{"compound": "GaAlAs2", "space_group": "P3m1", "system": "+1.5% biaxial strain in the (0001) plane", "method": "GGA-PBEsol", "remark": "doubtful", "longest distance from As to its first shell of neighbours [Å]": 2.489}
{"compound": "rhombohedral AlPt", "space_group": "No. 166", "observed": "AlPt (P213): formation enthalpy -47.95 kcal/mol, or -1.04 eV/atom (298 K)", "method": "DFT-LDA", "energy of formation [eV/atom]": -0.79}
{"compound": "monoclinic Ni6PtCo3Fe2", "space_group": "No. 6", "system": "biaxially strained by +1% in the (010) plane", "method": "EAM (force field)", "energy relative to the unstrained cell [meV/atom]": 1.039, "mean in-plane stress, positive in tension [GPa]": 1.415}
{"compound": "elpasolite Rb2NaAlF6", "space_group": "Fm-3m", "observed": "a = 8.291 Å (single crystal, 293 K, single-crystal X-ray diffraction)", "method": "GGA-PBEsol", "density [g/cm³]": 3.865, "mean distance to the nearest neighbour [Å]": 2.106, "lattice constant a [Å]": 8.318, "mean distance from the Na site to its 6 nearest neighbours [Å]": 2.325}
{"compound": "tetragonal Zr2SrPbO6", "space_group": "No. 123", "method": "DFT-LDA", "theoretical band gap [eV]": 3.11}
{"compound": "epsilon-iron", "method": "BLYP", "remark": "doubtful", "density of states within about 0.2 eV of the Fermi level [states/eV per atom]": 1.317, "mean Fermi velocity [10⁵ m/s]": 3.466}
{"compound": "tetragonal CuBa2HgO4", "space_group": "No. 123", "method": "GGA-PBEsol", "volume [Å³/atom]": 17.8}
{"compound": "monoclinic In5N2As3", "space_group": "No. 5", "method": "LAK", "volume [Å³/atom]": 23.5}
{"compound": "rock-salt nickel monoxide", "system": "biaxially strained by +0.75% in the (001) plane", "observed": "unstrained NiO (Fm-3m): volume 9.11 Å³/atom (diffraction)", "method": "rev-vdW-DF2", "remark": "not the ground state", "volume [Å³/atom]": 9.0}
{"compound": "ZrHfSe4", "system": "isolated sheet, uniaxially strained by +3% along a shortest lattice vector", "method": "r²SCAN", "hole mass (harmonic mean over directions) [m_e]": 0.199, "energy relative to the unstrained cell [meV/atom]": 7.738, "uniaxial stress, positive in tension [N/m]": 1.979}
{"compound": "TiCoCuAl", "space_group": "P4mm", "method": "GGA-PBEsol", "density of states within about 0.2 eV of the Fermi level [states/eV per atom]": 0.716, "mean Fermi velocity [10⁵ m/s]": 2.957, "Drude plasma energy (mean over directions) [eV]": 4.198, "Drude plasma energy (in the basal plane) [eV]": 4.428, "Drude plasma energy (along c) [eV]": 3.694, "resistivity times mean free path, ρλ (mean over directions) [10⁻¹⁶ Ω m²]": 10.94}
{"compound": "tetragonal Sn3GeO8", "space_group": "No. 121", "system": "under an applied pressure of 15 GPa", "method": "r²SCAN", "volume [Å³/atom]": 10.1}
{"compound": "tetragonal Nb2SrLi2Se7", "space_group": "No. 139", "method": "MACE-MPA-0 (machine-learned potential)", "remark": "without LO-TO splitting", "top optical phonon [cm-1]": 301}
{"compound": "tetragonal SnMgS2", "space_group": "No. 123", "system": "in the MgSnSe2 lattice", "method": "GGA-PBE", "density of states within about 0.2 eV of the Fermi level [states/eV per atom]": 0.047, "shear modulus (Hill average) [GPa]": 26.35, "Young's modulus (Hill average) [GPa]": 62.91, "elastic constant C11 [GPa]": 70.05, "elastic constant C12 [GPa]": 16.70, "elastic constant C13 [GPa]": 16.15}
{"compound": "θ-Al2O3", "space_group": "C2/m", "system": "-1.6% uniaxial strain along [010]", "method": "DFT-LDA", "mean electron mass [m_e]": 0.40}
{"compound": "cubic PtRbCsI6", "space_group": "No. 216", "method": "GGA-PBEsol", "mean electron mass [m_e]": 0.31}